Computed values

formula  space group  case  method  remark  result  measured
TlGa2AlP4  Pm  -  GGA-PBE  -  CBM effective mass 0.09 m₀  -
aluminium oxide  No. 160  +1.2% [0001] uniaxial strain  GGA-PBEsol  -  CBM effective mass 0.36 m₀  -
MoCuP2S6  No. 5  -  rev-vdW-DF2  -  average distance from the Mo site to its 6 nearest neighbors 2.510 Å  -
BiLi2PO6  No. 83  at 6 gigapascals  optB88-vdW  -  density of states within about 0.2 eV of the Fermi energy 0.526 states/eV per atom  -
copper monoxide  -  two-dimensional (2D) nanosheet  MACE-MPA-0 (machine-learned potential)  -  lowest optical phonon frequency at Γ (imaginary shown as negative) 34.82 cm⁻¹  -
Al2PSb  No. 160  -  MACE-MPA-0 (machine-learned potential)  without LO-TO splitting  highest Γ-point phonon frequency 408 cm⁻¹  -
Al4P3As  No. 8  at the lattice parameters of Ga4P3As  GGA-PBE  -  mean nearest-neighbour (NN) spacing 2.395 Å; average distance from the Al site to its 4 nearest neighbors 2.410 Å  -
MnZn3  Cmmm  -  PET-OMat-S (machine-learned potential)  not the ground state  atomic volume 14.0 Å³/atom  MnZn3 (Pm-3m): volume = 14.38 Å³/atom (diffraction)
BaMnPBi  I4/mmm  -  LDA  -  net spin moment 0.00 μB per atom  -
In4CuAg3  No. 25  biaxial ε∥ = -0.75%, (001) plane  LDA  -  theoretical band gap 0.00 eV  -
ZrNbC2  No. 166  -  GGA-PBEsol  -  density of states within about 0.2 eV of the Fermi energy 0.321 states/eV per atom; average Fermi velocity 6.255 10⁵ m/s  -
VWN  P4/nmm  -  GGA-PBEsol  -  ΔHf -0.48 eV per atom  -
NiFe2Ru  No. 123  +2% [001] uniaxial strain  GGA-PBEsol  -  atomic volume 11.6 Å³/atom  -
Bi3Sb2Te5  R-3m  at 6 GPa  GGA-PBEsol  -  density of states within about 0.2 eV of the Fermi energy 0.523 states/eV per atom  -
CdHg4S5  Imm2  -  Stillinger-Weber (force field)  -  lowest optical phonon frequency at Γ (imaginary shown as negative) 50.07 cm⁻¹  -
NiCo3RuSi10  No. 44  -  MACE-MPA-0 (machine-learned potential)  -  atomic volume 13.5 Å³/atom  -